We ran GW (G₀W₀@r2SCAN) on ordered In<sub>0.5</sub>Al<sub>0.5</sub>As [P3m1] (-1% biaxial strain in the (11-20) plane) and found that its theoretical electronic band gap is 1.62 eV.
When Lu<sub>4</sub>CS<sub>3</sub> [Cmmm] is calculated with r²SCAN, the heat of formation is -1.88 eV per atom.
When Ta3N5 [Cmcm] (+1% biaxial strain in the (100) plane) is calculated with r2SCAN0, the theoretical electronic band gap is 3.23 eV.
We ran SevenNet-0+D3(BJ) (machine-learned potential) on M'-YTaO<sub>4</sub> [P2/c] and found that its heat of formation is -3.35 eV per atom. When YTaO4 (P2/c) is measured, the formation enthalpy is -2067 kJ/mol (M' monoclinic, powder, 298 K, oxide melt solution calorimetry with literature oxide enthalpies).
We ran r2SCAN+rVV10 on NiAlCl6 [C2/m] and found that its atomic volume is 21.2 Å3/atom.
We ran GGA-PBEsol on Ni<sub>7</sub>Ag<sub>2</sub> [P-62m] (on the lattice of Ni7Cu2) and found that its bulk modulus K is 322 GPa.
When Cd<sub>5</sub>Mg<sub>2</sub>Se<sub>2</sub>Te<sub>5</sub> [R3m] is calculated with GGA-PBEsol, the heat of formation is -0.56 eV per atom.
When Pt<sub>6</sub>AgAu [P4/mmm] (+3% biaxial strain in the (001) plane) is calculated with HSE, the DOS near E<sub>F</sub> (about ±0.2 eV) is 0.621 states/eV per atom.
When Mg<sub>5</sub>ZnSe<sub>3</sub>Te<sub>3</sub> [P3m1] (-0.75% biaxial strain in the (11-20) plane) is calculated with GGA-PBEsol, the electron effective mass m* is 0.17 m_e.
When Co<sub>2</sub>CuAl<sub>4</sub> [C2/m] is calculated with r²SCAN, the mean distance between the cobalt site and the 11 closest atoms is 2.522 Å.
We ran r²SCAN on LiIrNiGa [F-43m] (on the lattice of MgIrNiGa) and found that its DOS near E<sub>F</sub> (about ±0.2 eV) is 0.370 states/eV per atom, its average v<sub>F</sub> is 6.309 10⁵ m/s and its largest single-site spin moment (m<sub>max</sub>) is 0.078 Bohr magnetons.
We ran GFN1-xTB (tight binding) on Al<sub>4</sub>NP<sub>2</sub>As [Pmm2] and found that its bulk modulus K is 73 GPa.
We ran rVV10 on MnCoAl<sub>2</sub> [P4/mmm] (on the lattice of MnCoZn2) and found that its total magnetic moment per atom is 0.80 Bohr magnetons per atom.
We ran r²SCAN on PtGeTe [Pca2<sub>1</sub>] and found that its theoretical density is 10.49 g/cm3, its mean nearest-neighbour distance is 2.565 Å, its lattice constant a is 6.290 Å, its length of lattice vector b is 6.340 Å, its cell length c is 6.277 Å and its mean distance between the tellurium site and the 4 closest atoms is 2.714 Å.
We ran GGA-PBEsol on Ba<sub>6</sub>Ni<sub>5</sub>O<sub>15</sub> [R32] (at 9 GPa) and found that its total magnetic moment per atom is 0.08 Bohr magnetons per atom.
We ran MACE-MPA-0 (machine-learned potential) on Ni7AlGe2 [I4/mmm] (-0.75% biaxial strain in the (001) plane) and found that its atomic volume is 12.7 Å3/atom.
When Ba2Cu2BiAs [P-6m2] (at 1 GPa) is calculated with GGA-PBEsol, the DOS near E<sub>F</sub> (about ±0.4 eV) is 0.240 states/eV per atom.
We ran HSE03 on Ni<sub>2</sub>S [Cmcm] and found that its theoretical electronic band gap is 0.00 eV.
When CaZn<sub>5</sub>O<sub>6</sub> [P3m1] is calculated with LAK, the m<sub>h</sub>* (harmonic average over directions) is 1.017 m_e.
When ScCu<sub>3</sub>O<sub>6</sub> [Cmmm] (-1% uniaxial strain along [010]) is calculated with r²SCAN, the atomic volume is 10.2 Å3/atom.
When CFN [I4mm] is calculated with SevenNet-0+D3(BJ) (machine-learned potential), the lowest zone-center optical phonon frequency (negative if imaginary) is 187.6 cm-1.
We ran GAM on C<sub>3</sub>H<sub>9</sub>ClGe [P2<sub>1</sub>/m] and found that its theoretical minimum direct energy gap is 5.305 eV.
When MgRuCo<sub>2</sub>C [P4/mmm] (+3% biaxial strain in the (001) plane) is calculated with GGA-PBEsol, the lattice constant a is 3.888 Å, the cell length c is 3.927 Å, the theoretical density is 7.139 g/cm3, the mean nearest-neighbour distance is 2.109 Å, the shortest Ru–X distance (X in the first shell) is 1.964 Å and the maximum distance from Ru to its first-shell neighbors is 1.964 Å.
We ran BEEF-vdW on Y2ScInN [P4/mmm] and found that its bulk modulus K is 91 GPa.
We ran mBEEF on ZrCoGa<sub>5</sub> [P4/mmm] and found that its atomic volume is 15.8 Å3/atom.
We ran GGA-PBEsol on Ag<sub>4</sub>Pb [R-3m] and found that its bulk modulus K is 85 GPa.
When ordered Hf<sub>0.25</sub>Ti<sub>0.75</sub>Ge [Pmmm] (+3.38% shear strain between [100] and [010]) is calculated with GGA-PBEsol, the DOS near E<sub>F</sub> (about ±0.2 eV) is 0.555 states/eV per atom, the strain-induced change in total energy is 2.216 meV per atom and the τ<sub>shear</sub> is 1.277 GPa.
We ran EAM (force field) on Ni<sub>5</sub>PdAl<sub>2</sub> [I4/mmm] and found that its bulk modulus K is 86 GPa.
We ran r²SCAN on ordered ZnS<sub>0.5</sub>Se<sub>0.5</sub> [Cm] (+0.5% uniaxial strain along [100]) and found that its electron effective mass m* is 0.16 m_e.
When 1T''-VTe2 [C2/m] is calculated with BEEF-vdW, the DOS near E<sub>F</sub> (about ±0.4 eV) is 0.671 states/eV per atom.
We ran r²SCAN on CaAgAuSiTe<sub>3</sub>Se [P1] and found that its atomic volume is 30.2 Å3/atom.
When WCl<sub>3</sub> [Pm-3m] is calculated with r²SCAN (remark: doubtful: a missing or small moment may come from starting with too little spin, or none), the DOS near E<sub>F</sub> (about ±0.2 eV) is 0.941 states/eV per atom and the average v<sub>F</sub> is 4.404 10⁵ m/s.